LaRu2Si2 [I4/mmm], (100) surface, 4.2 Å film by BLYP => electronic DOS in a window of about ±0.2 eV centered on the Fermi energy 0.781 states/eV per atom
AlMoSi [#153], (0001)-oriented surface, 11.0 Å film by r2SCAN meta-GGA => electronic DOS in a window of about ±0.2 eV centered on the Fermi energy 0.580 states/eV per atom
IrO4Ti [#119], (100)-oriented surface, 3.9 Å film by GGA-PBE => electronic DOS in a window of about ±0.2 eV centered on the Fermi energy 0.499 states/eV per atom
C54-Si2Ti, (100)-oriented surface, 6.0 Å film by GGA-PBEsol => electronic DOS in a window of about ±0.2 eV centered on the Fermi energy 0.720 states/eV per atom
BaFe2PAs [I4mm], (100) surface, 5.7 Å film by revPBE (remark: doubtful) => electronic DOS in a window of about ±0.2 eV centered on the Fermi energy 1.194 states/eV per atom
Hf2N5NbTi2 [#44], (010)-oriented surface, 8.8 Å film by GGA-PBE (remark: doubtful) => electronic DOS in a window of about ±0.2 eV centered on the Fermi energy 0.366 states/eV per atom
PtSeTe [#156] by DFT-LDA => electronic DOS in a window of about ±0.2 eV centered on the Fermi energy 0.351 states/eV per atom
Sn2AsI [R-3m], (11-20) surface, 8.5 Å film by RPBE => electronic DOS in a window of about ±0.2 eV centered on the Fermi energy 0.127 states/eV per atom
AuSn3 [#123], (110)-oriented surface, 8.4 Å film by GGA-PBEsol => electronic DOS in a window of about ±0.2 eV centered on the Fermi energy 0.684 states/eV per atom
RuNi [P4/mmm] by GGA-PBEsol => electronic DOS in a window of about ±0.2 eV centered on the Fermi energy 1.366 states/eV per atom, Fermi velocity averaged over the Fermi surface 3.710 10⁵ m/s
BaSi, (100)-oriented film, about 7 Å thick, with Sr for the outermost Ba by r²SCAN+D4 => electronic DOS in a window of about ±0.2 eV centered on the Fermi energy 0.680 states/eV per atom
Ca2N, (11-20) film, about 9 Å thick by r2SCAN meta-GGA => electronic DOS in a window of about ±0.2 eV centered on the Fermi energy 0.293 states/eV per atom
D022 NbPd3, (100)-oriented surface, 7.8 Å film by GGA-PBE => electronic DOS in a window of about ±0.2 eV centered on the Fermi energy 0.908 states/eV per atom
gamma-CuTi, (001)-oriented surface, 5.8 Å film by GGA-PBE => electronic DOS in a window of about ±0.2 eV centered on the Fermi energy 2.293 states/eV per atom
SnSiGe2 [R3m] by PBE+D3(BJ) (remark: doubtful) => electronic DOS in a window of about ±0.2 eV centered on the Fermi energy 0.038 states/eV per atom
PtAu2Cu9 [P-3m1], (0001) surface, 6.4 Å film by GGA-PBE (remark: doubtful) => electronic DOS in a window of about ±0.2 eV centered on the Fermi energy 0.456 states/eV per atom
CoFe [#65], (010)-oriented surface, 10.1 Å film by GGA-PBE => electronic DOS in a window of about ±0.2 eV centered on the Fermi energy 0.911 states/eV per atom, spin polarisation in the vicinity of the Fermi level -68.98 %, maximum local spin moment 2.838 μ_B
Co2CuNi2 [#166] by GGA-PBEsol => electronic DOS in a window of about ±0.2 eV centered on the Fermi energy 1.090 states/eV per atom, spin polarisation in the vicinity of the Fermi level -69.65 %, maximum local spin moment 1.621 μ_B
GeMoSi [#107], (110)-oriented surface, 6.8 Å film by GGA-PBE => electronic DOS in a window of about ±0.2 eV centered on the Fermi energy 0.679 states/eV per atom
GaAlN2, (110) film, about 10 Å thick ({100} on the underlying cubic axes), with B for the outermost Al by GGA-PBEsol => electronic DOS in a window of about ±0.2 eV centered on the Fermi energy 0.093 states/eV per atom
L12 Ni3Pd [Pm-3m], (111) surface, 4.2 Å film by WC => electronic DOS in a window of about ±0.2 eV centered on the Fermi energy 1.927 states/eV per atom, spin polarisation in the vicinity of the Fermi level -80.59 %, maximum local spin moment 0.761 μ_B
L10 FeNi by GGA-PBEsol => electronic DOS in a window of about ±0.2 eV centered on the Fermi energy 0.630 states/eV per atom, Fermi velocity averaged over the Fermi surface 4.766 10⁵ m/s, spin polarisation in the vicinity of the Fermi level -48.12 %, maximum local spin moment 2.613 μ_B [measured: FeNi (alloy, Fm-3m): ordered moment 2.6 μB (for Fe, neutron diffuse scattering)]
ordered NiGe0.5Si0.5 [#4] by GGA-PBEsol => electronic DOS in a window of about ±0.2 eV centered on the Fermi energy 0.360 states/eV per atom
NaCl-type LaTe, (110)-oriented surface, 13.6 Å film by r2SCAN meta-GGA (remark: doubtful) => electronic DOS in a window of about ±0.2 eV centered on the Fermi energy 0.651 states/eV per atom